Simulation summary

La2GeBr2, freestanding sheet, +0.8% biaxial strain in its plane | HSE06@PBE | ionisation energy 4.8 eV
rhombohedral AuVCGe (R3m) | DFT (PBEsol) | ρ 8.389 g/cm³ | ⟨dNN⟩ 2.053 Å | unit cell dimension a 3.492 Å | lattice constant c 18.70 Å | mean Au-site bond distance (CN = 3) 2.041 Å
monoclinic TiNbO4 (P2_1) | DFT (r2SCAN) | net spin moment 0.2 μ_B/atom
TiSSe, freestanding sheet, +3% biaxial strain in its plane | DFT (PBEsol) | electron work function 5.4 eV
4H-SiC (P6_3mc), at 9 GPa | DFT (PBEsol) | minimum optical phonon frequency ω_min at the Γ point (imaginary modes negative) 188.0 cm^-1 | mean electronic dielectric constant ε∞ 7.091; vs experiment: SiC (4H, P63mc) at ambient pressure: electronic permittivity 6.78 (along c)
MnFePt6 (P4/mmm) | RPBE | net spin moment 1.1 μ_B/atom
FeCoTe2 (Imm2) | DFT (PBE) | mean density of states in a window of roughly ±0.2 eV centred on EF 0.875 states/eV per atom | spin polarisation of the electronic states near the Fermi level -7.00 % | highest spin magnetic moment among all atomic sites 1.627 μ_B
cubic Ni3Pd (Fm-3m), at 2 GPa | MACE-MPA-0 (machine-learned potential) (remark: without LO-TO splitting) | maximum zone-center phonon frequency (no LO-TO splitting) 228 cm^-1
Pb2ZrRuO6 (P4/mmm) | DFT (PBEsol) | ρ 8.857 g/cm³ | ⟨dNN⟩ 2.158 Å | unit cell dimension a 4.034 Å | lattice constant c 8.095 Å | mean Pb-site bond distance (CN = 12) 2.856 Å
tetragonal MoCoNiSi6 (I4mm) | RPBE | calculated electronic band gap 0.0 eV
D022-TiGa3 (I4/mmm) | PET-OMAD-S (machine-learned potential) | average volume per atom 15 Å^3/atom; vs experiment: volume 15.67 Å³/atom (diffraction)
TaNb3N4 (Imm2) | rSCAN | mean density of states in a window of roughly ±0.2 eV centred on EF 0.173 states/eV per atom
BP (F-43m), on the lattice of BAs | B3LYP | calculated lowest direct bandgap 4.719 eV; vs experiment: BP (F-43m): smallest direct gap 4.25 eV (film, photo- and electroreflectance)
rhombohedral La2PbSnO6 (R-3), +2% biaxial strain in the (0001) plane | DFT (PBEsol) | calculated lowest direct bandgap 2.680 eV
cubic AlAs, +1% biaxial strain in the (001) plane, other dimensions held | DFT (PBEsol) | orientationally averaged effective hole mass (harmonic average) 0.208 m0 | strain energy per atom 2.219 meV/atom | average in-plane stress (tensile positive) 1.486 GPa
cubic AlSb (Pa-3) | DFT-LDA | average volume per atom 26 Å^3/atom; vs experiment: AlSb (F-43m): volume 28.86 Å³/atom (diffraction)
hcp Cu | DFT (PBE) | mean density of states in a window of roughly ±0.2 eV centred on EF 0.329 states/eV per atom | mean Fermi velocity ⟨vF⟩ 9.771 10⁵ m/s
TiO2 (P3221) | GW (G₀W₀@PBE) | calculated electronic band gap 5.6 eV; vs experiment: TiO2 (anatase, I41/amd): band gap 3.29 eV
Ga7AlP3As5 (Cm), +3% uniaxial strain along [001], other dimensions held | HSE06@PBE | calculated lowest direct bandgap 1.214 eV
SnSi5C6 (P3m1) | DFT (PBE) | C13 53.46 GPa | C33 485.9 GPa | C44 128.1 GPa | VRH Poisson's ratio 0.181 | calculated Vickers hardness (empirical relation) 23.45 GPa | polycrystalline longitudinal elastic wave velocity vl 9.964 km s⁻¹
monoclinic RuNiGe2 (P2_1) | DFT (PBEsol) | calculated electronic band gap 0.0 eV
tetragonal YCo4Al8 (I4/mmm) | DFT (PBEsol) (remark: doubtful) | mean density of states in a window of roughly ±0.4 eV centred on EF 0.678 states/eV per atom
tetragonal BaSr2Nb3O9 (P4/mmm) | DFT (PBEsol) | average volume per atom 13 Å^3/atom
monoclinic V3Co3SnGeSi2 (Pm) | DFT (PBEsol) | ΔHf -0.3 eV atom⁻¹
bcc Nb | PET-OMat-S (machine-learned potential) | average volume per atom 18 Å^3/atom; vs experiment: volume 18.07 Å³/atom (diffraction)
trigonal ordered ZnS0.75Se0.25 (P3m1) | B3LYP | calculated electronic band gap 3.0 eV
trigonal YLuO3 (P3m1) | SevenNet-l3i5+D3(BJ) (machine-learned potential) (remark: without LO-TO splitting) | maximum zone-center phonon frequency (no LO-TO splitting) 513 cm^-1
cubic Li2CuBi (Fm-3m) | DFT-LDA (remark: without LO-TO splitting) | maximum zone-center phonon frequency (no LO-TO splitting) 341 cm^-1
trigonal TaMoN2 (P3m1) | PET-MAD-S 1.6 (machine-learned potential) | average volume per atom 12 Å^3/atom
ferroelectric LiTaO3 (R3c), -1.2% biaxial strain in the (0001) plane | PBEsol0 | calculated lowest direct bandgap 6.116 eV; vs experiment: unstrained LiTaO3 (R3c): smallest direct gap 4.9 eV (298 K)
rhombohedral ordered GaTe0.25Se0.5S0.25 (R3m) | DFT (r2SCAN) (remark: doubtful: it includes the strain energy of another functional's geometry) | ΔHf -0.6 eV atom⁻¹
CoSi (Fm-3m) | DFT (PBE) | average volume per atom 13 Å^3/atom